DFT results

Formula  Symmetry  Case  observed  Method  Remark  Result
orthorhombic Co<sub>2</sub>Ge  Pnma, No. 62  at 600 K  -  r2SCAN  metallic, and in good metals electrons carry most of the heat; the lattice part leaves out scattering by electrons, so may be too high  lattice thermal conductivity 2.3 W/(m K); isotopically pure lattice thermal conductivity 2.3 W/(m K); lattice thermal conductivity in 100 nm grains 2.1 W/(m K); lattice thermal diffusivity 0.64 mm²/s; isochoric heat capacity 3.58 MJ/(m³ K); heat capacity weighted anharmonic linewidth percent of frequency 4.4
triclinic MnGa<sub>2</sub>Te<sub>3</sub>S  P1, No. 1  at 300 K  -  r2SCAN+rVV10  -  lattice thermal conductivity (a) 4.6 W/(m K); lattice thermal conductivity (b) 4.5 W/(m K); lattice thermal conductivity (c) 5.7 W/(m K)
apatite-type Ba<sub>5</sub>V<sub>3</sub>O<sub>12</sub>F  -  at 300 K  -  r2SCAN  -  lattice thermal conductivity (a) 1.2 W/(m K); lattice thermal conductivity (b) 1.2 W/(m K); lattice thermal conductivity (c) 1.2 W/(m K)
trigonal YAlTeO<sub>6</sub>  P-31c, No. 163  at 600 K  -  r2SCAN  -  lattice thermal conductivity (a) 6.0 W/(m K); lattice thermal conductivity (b) 6.0 W/(m K); lattice thermal conductivity (c) 4.7 W/(m K)
AlB2-type YSi<sub>2</sub>  -  at 300 K  -  r2SCAN  metallic, and in good metals electrons carry most of the heat; the lattice part leaves out scattering by electrons, so may be too high  lattice thermal conductivity (a) 3.2 W/(m K); lattice thermal conductivity (b) 3.2 W/(m K); lattice thermal conductivity (c) 2.7 W/(m K)
olivine lithium cobalt arsenate  -  at 300 kelvin  -  r2SCAN+U  -  lattice thermal conductivity (a) 1.6 W/(m K); lattice thermal conductivity (b) 2.8 W/(m K); lattice thermal conductivity (c) 2.6 W/(m K)
orthorhombic WO<sub>3</sub>  P2<sub>1</sub>2<sub>1</sub>2<sub>1</sub>, No. 19  at 600 K  -  r2SCAN  -  lattice thermal conductivity 4.2 W/(m K); isotopically pure lattice thermal conductivity 4.2 W/(m K); lattice thermal conductivity in 100 nm grains 3.8 W/(m K); lattice thermal diffusivity 1.5 mm²/s; isochoric heat capacity 2.81 MJ/(m³ K); heat capacity weighted anharmonic linewidth percent of frequency 3.9
monoclinic Na<sub>5</sub>NpO<sub>6</sub>  C2/m, No. 12  at 300 K  -  r2SCAN  -  lattice thermal conductivity (a) 2.7 W/(m K); lattice thermal conductivity (b) 2.6 W/(m K); lattice thermal conductivity (c) 2.6 W/(m K)
InGa3N4  P-43m  at 300 K  In0.25Ga0.75N (alloy, P63mc): thermal conductivity 2.8 W/(m K) (film, 608 nm, 295 K, time-domain thermoreflectance)  r2SCAN  -  lattice thermal conductivity 94 W/(m K); isotopically pure lattice thermal conductivity 110 W/(m K); lattice thermal conductivity in 100 nm grains 31 W/(m K); lattice thermal diffusivity 38 mm²/s; isochoric heat capacity 2.44 MJ/(m³ K); heat capacity weighted anharmonic linewidth percent of frequency 0.23
orthorhombic Cs<sub>3</sub>SbS<sub>4</sub>  Pnma, No. 62  at 300 K  -  r2SCAN+rVV10  -  lattice thermal conductivity 0.29 W/(m K); isotopically pure lattice thermal conductivity 0.29 W/(m K); lattice thermal conductivity in 100 nm grains 0.27 W/(m K); lattice thermal diffusivity 0.26 mm²/s; isochoric heat capacity 1.09 MJ/(m³ K); heat capacity weighted anharmonic linewidth percent of frequency 7.0
orthorhombic K<sub>2</sub>CdPb  Cmcm, No. 63  at 300 K  -  r2SCAN  -  lattice thermal conductivity 0.61 W/(m K); isotopically pure lattice thermal conductivity 0.61 W/(m K); lattice thermal conductivity in 100 nm grains 0.48 W/(m K); lattice thermal diffusivity 0.58 mm²/s; isochoric heat capacity 1.05 MJ/(m³ K); heat capacity weighted anharmonic linewidth percent of frequency 4.1
TiP2Se6  R3  at 600 K  -  r2SCAN+rVV10  -  lattice thermal conductivity 1.9 W/(m K); isotopically pure lattice thermal conductivity 1.9 W/(m K); lattice thermal conductivity in 100 nm grains 1.4 W/(m K); lattice thermal diffusivity 1.2 mm²/s; isochoric heat capacity 1.57 MJ/(m³ K); heat capacity weighted anharmonic linewidth percent of frequency 2.7